First-principles data

AM05 gives AlInAsSb in #25 a volume of 29 Å³ per atom.
r²SCAN predicts that lanthanum(III) sulfide in #148 has a volume of 32 Å³ per atom. When La2S3 (Pnma) is measured, the volume is 25.78 Å³/atom (diffraction).
GGA-PBEsol gives Bi2Mg2Ca in #164 (biaxially strained by +1.5% in the (0001) plane) a volume of 30 Å³ per atom. In experiments on unstrained Bi2Mg2Ca (P-3m1), the volume is 29.76 Å³/atom (diffraction).
LDA gives ordered Sn0.5Ge0.5 in #187 (-1.5% uniaxial strain parallel to [0001]) a volume of 27 Å³ per atom.
GGA-PBEsol gives BaSr2In3Sn3H3 in R3 a volume of 24 Å³ per atom.
HSE06+D3(BJ) predicts that SnGaSe3 in #162 (biaxially strained by +1.5% in the (0001) plane) has a volume of 25 Å³ per atom.
r2SCAN+D3(BJ) predicts that HfTeS4 in #12 has a volume of 24 Å³ per atom.
vdW-DF-cx predicts that Mg6TeS5 in #6 has a volume of 25 Å³ per atom.